First-principles data

Ga3Al2N5 (I-4m2), +2% axial strain in the [100] direction by DFT (PBE) → c lattice constant 22.14 Å, calculated density 4.839 g cm⁻³, mean NN distance 1.942 Å, d_min(Al–first shell) 1.912 Å, maximum first-shell bond length around aluminum 1.931 Å, mean transverse normal strain -0.510 %
Ba2Zn3As2O2 (I4/mmm), (100) in-plane biaxial strain of +3% by DFT (PBEsol) → c lattice constant 20.11 Å, calculated density 6.196 g cm⁻³, mean NN distance 2.417 Å, d_min(O–first shell) 2.035 Å, maximum first-shell bond length around oxygen 2.137 Å, strain perpendicular to the (100) plane -1.918 % [lab value: unstrained Ba2Zn3As2O2 (I4/mmm): c = 19.713 Å]
CdInGaSe4 (I-4), (110) in-plane biaxial strain of -4.5% by r2SCAN meta-GGA → c lattice constant 10.90 Å, calculated density 5.629 g cm⁻³, mean NN distance 2.459 Å, d_min(Se–first shell) 2.390 Å, maximum first-shell bond length around selenium 2.662 Å, strain perpendicular to the (110) plane 3.181 %
Pb4SeTe3 (R-3m), +3% axial strain in the [11-20] direction by DFT (PBE) → c lattice constant 44.33 Å, calculated density 7.814 g cm⁻³, mean NN distance 3.211 Å, d_min(Pb–first shell) 3.122 Å, maximum first-shell bond length around lead 3.292 Å, mean transverse normal strain -0.902 %
Co2AuCu3Sn6 (P312), +3.6% axial strain in the [11-20] direction by DFT (PBEsol) → c lattice constant 5.102 Å, calculated density 9.124 g cm⁻³, mean NN distance 2.562 Å, d_min(Co–first shell) 2.551 Å, maximum first-shell bond length around cobalt 2.660 Å, mean transverse normal strain -1.216 %
ZrSiC2 (P3m1) by DFT (PBEsol) (remark: doubtful) → c lattice constant 22.13 Å
γ-TiCu (P4/nmm), +0.8% uniaxial strain along [100] by DFT (PBE) → c lattice constant 5.907 Å, calculated density 6.374 g cm⁻³, mean NN distance 2.611 Å, d_min(Ti–first shell) 2.647 Å, maximum first-shell bond length around titanium 3.152 Å, mean transverse normal strain -0.285 % [lab value: unstrained TiCu (amorphous): density = 6.25 g/cm³; unstrained TiCu (γ, B11, P4/nmm): a = 3.12, c = 5.9 Å]
BaIn4Si3 (P4/mmm), +0.8% axial strain in the [100] direction by DFT (PBE) → c lattice constant 9.289 Å, calculated density 5.346 g cm⁻³, mean NN distance 2.872 Å, d_min(Ba–first shell) 3.576 Å, maximum first-shell bond length around barium 3.800 Å, mean transverse normal strain -0.339 %
Hg5Se4Te (I-4m2), +1.5% axial strain in the [100] direction by DFT (PBEsol) → c lattice constant 30.51 Å, calculated density 7.952 g cm⁻³, mean NN distance 2.685 Å, d_min(Se–first shell) 2.669 Å, maximum first-shell bond length around selenium 2.682 Å, mean transverse normal strain -0.560 %
Tl5Bi3 (I4/mcm), +0.75% axial strain in the [100] direction by DFT-LDA → c lattice constant 13.86 Å, calculated density 11.74 g cm⁻³, mean NN distance 3.234 Å, d_min(Tl–first shell) 3.169 Å, maximum first-shell bond length around thallium 3.875 Å, mean transverse normal strain -0.334 %
RuIr3O8 (R-3), +3% biaxial strain in the (11-20) plane by DFT (PBE) → c lattice constant 8.770 Å, calculated density 10.84 g cm⁻³, mean NN distance 2.014 Å, d_min(O–first shell) 1.986 Å, maximum first-shell bond length around oxygen 2.074 Å, strain perpendicular to the (11-20) plane -2.178 %
KLaTi2O6 (P4/mmm), (100) in-plane biaxial strain of +1.5% by DFT-LDA → c lattice constant 7.863 Å, calculated density 5.234 g cm⁻³, mean NN distance 2.088 Å, d_min(K–first shell) 2.732 Å, maximum first-shell bond length around potassium 2.893 Å, strain perpendicular to the (100) plane -0.932 %
CuPt-ordered Ga2PAs (R3m), +1% axial strain in the [11-20] direction by DFT (PBE) → c lattice constant 19.46 Å, calculated density 4.554 g cm⁻³, mean NN distance 2.412 Å, d_min(P–first shell) 2.387 Å, maximum first-shell bond length around phosphorus 2.428 Å
chalcopyrite ZnSiAs2 (I-42d), (100) in-plane biaxial strain of -2% by DFT (PBEsol) → c lattice constant 10.70 Å, calculated density 4.838 g cm⁻³, mean NN distance 2.368 Å, d_min(Si–first shell) 2.349 Å, maximum first-shell bond length around silicon 2.356 Å [lab value: unstrained ZnSiAs2 (chalcopyrite, I-42d): a = 5.61, c = 10.88 Å (298 K), density = 4.69 g/cm³ (pycnometric)]
A-type Pr2O3, (10-10) in-plane biaxial strain of -1% by DFT (PBE) → c lattice constant 5.946 Å, calculated density 7.224 g cm⁻³, mean NN distance 2.369 Å, d_min(Pr–first shell) 2.306 Å, maximum first-shell bond length around praseodymium 2.702 Å, strain perpendicular to the (10-10) plane 1.164 % [lab value: unstrained Pr2O3 (P-3m1): a = 3.85, c = 6 Å (powder X-ray diffraction); unstrained Pr2O3 (hexagonal, P-3m1): density = 7.07 g/cm³ (printed as relative density)]
Ge3C (P-4m2), +2% uniaxial strain along [100] by DFT (PBE) → c lattice constant 5.274 Å, calculated density 5.377 g cm⁻³, mean NN distance 2.196 Å, d_min(C–first shell) 2.117 Å, maximum first-shell bond length around carbon 2.145 Å, mean transverse normal strain -0.503 %
CaZn2P2 (P-3m1), (10-10) in-plane biaxial strain of -1.5% by DFT (PBEsol) → c lattice constant 6.634 Å, calculated density 4.267 g cm⁻³, mean NN distance 2.487 Å, d_min(P–first shell) 2.393 Å, maximum first-shell bond length around phosphorus 2.478 Å, strain perpendicular to the (10-10) plane 0.764 % [lab value: unstrained CaZn2P2 (CaAl2Si2 type, P-3m1): a = 4.038, c = 6.836 Å (X-ray diffraction)]
GeSi3 (P-4m2), (100) in-plane biaxial strain of +1.5% by DFT (PBE) → c lattice constant 5.620 Å, calculated density 2.990 g cm⁻³, mean NN distance 2.404 Å, d_min(Ge–first shell) 2.431 Å, maximum first-shell bond length around germanium 2.448 Å, strain perpendicular to the (100) plane -0.639 %
SrFeCO2 (P4/mmm), -1.2% biaxial strain in the (100) plane by DFT (PBEsol) → c lattice constant 3.573 Å, calculated density 5.491 g cm⁻³, mean NN distance 2.043 Å, d_min(Sr–first shell) 2.659 Å, maximum first-shell bond length around strontium 2.817 Å, strain perpendicular to the (100) plane 0.980 %
NaLiTa2O6 (R3), -3% axial strain in the [11-20] direction by DFT (PBE) → c lattice constant 14.01 Å, calculated density 7.053 g cm⁻³, mean NN distance 1.980 Å, d_min(O–first shell) 1.913 Å, maximum first-shell bond length around oxygen 2.288 Å, mean transverse normal strain 0.660 %
Sr2ZrTiO6 (Pmm2) by DFT (PBEsol) (remark: doubtful) → c lattice constant 4.105 Å, average nearest-neighbor distance at the 6-coordinate Zr site 2.051 Å
BiSbSe2Te (R3m), +1% uniaxial strain along [1-100] by PBE+D3(BJ) → c lattice constant 28.70 Å, calculated density 7.081 g cm⁻³, mean NN distance 2.940 Å, d_min(Sb–first shell) 2.833 Å, maximum first-shell bond length around antimony 2.984 Å, mean transverse normal strain -0.328 % [lab value: unstrained BiSbSe2Te (R3m): a = 4.16, c = 29.41 Å (powder XRD of crushed crystals)]
GaAlP2 (P-4m2), (100) in-plane biaxial strain of -1.6% by DFT (PBEsol) → c lattice constant 5.363 Å, calculated density 3.318 g cm⁻³, mean NN distance 2.337 Å, d_min(Ga–first shell) 2.336 Å, maximum first-shell bond length around gallium 2.352 Å, strain perpendicular to the (100) plane 1.036 %
WMoN2 (P3m1), (10-10) in-plane biaxial strain of +2% by DFT (PBE) → c lattice constant 6.486 Å, calculated density 10.57 g cm⁻³, mean NN distance 2.032 Å, d_min(Mo–first shell) 2.044 Å, maximum first-shell bond length around molybdenum 2.086 Å, strain perpendicular to the (10-10) plane -2.252 %
CdZn4S5 (R3m), (10-10) in-plane biaxial strain of +2.4% by DFT (PBEsol) → c lattice constant 48.72 Å, calculated density 4.263 g cm⁻³, mean NN distance 2.360 Å, d_min(Zn–first shell) 2.343 Å, maximum first-shell bond length around zinc 2.370 Å, strain perpendicular to the (10-10) plane -2.089 %
Sn2Ge2SeSTe2 (Pm), +1.5% biaxial strain in the (001) plane by rev-vdW-DF2 (remark: doubtful) → c lattice constant 11.08 Å, calculated density 5.562 g cm⁻³, mean NN distance 2.712 Å, d_min(Sn–first shell) 2.650 Å, maximum first-shell bond length around tin 2.941 Å, strain perpendicular to the (001) plane -1.944 %
TiNiSi2 (P4/mmm), (010) in-plane biaxial strain of +1.5% by DFT (PBEsol) → c lattice constant 3.547 Å, calculated density 5.378 g cm⁻³, mean NN distance 2.559 Å, d_min(Ni–first shell) 2.559 Å, maximum first-shell bond length around nickel 2.662 Å
GeZrS3O (Amm2) by DFT (PBE) (remark: doubtful) → c lattice constant 7.895 Å
AlVO4 (I-4m2), (100) in-plane biaxial strain of +0.5% by DFT (PBE) → c lattice constant 9.197 Å, calculated density 3.742 g cm⁻³, mean NN distance 1.883 Å, d_min(V–first shell) 1.874 Å, maximum first-shell bond length around vanadium 1.891 Å, strain perpendicular to the (100) plane -0.321 %
hexagonal La2O2S, (10-10) in-plane biaxial strain of +2.4% by DFT (PBEsol) → c lattice constant 7.036 Å, calculated density 5.763 g cm⁻³, mean NN distance 2.513 Å, d_min(S–first shell) 3.014 Å, maximum first-shell bond length around sulfur 3.071 Å, strain perpendicular to the (10-10) plane -2.108 % [lab value: unstrained La2O2S (P-3m1): density = 5730 kg/m³; unstrained La2O2S (hexagonal, P-3m1): c = 6.89 Å]
TaZr2N3 (I4/mmm), +1.5% axial strain in the [100] direction by r2SCAN meta-GGA → c lattice constant 13.55 Å, calculated density 9.652 g cm⁻³, mean NN distance 2.230 Å, d_min(Ta–first shell) 2.241 Å, maximum first-shell bond length around tantalum 2.269 Å, mean transverse normal strain -0.503 %
Mo2PTe2 (R-3m) by PBE+D3(BJ) (remark: doubtful) → c lattice constant 26.08 Å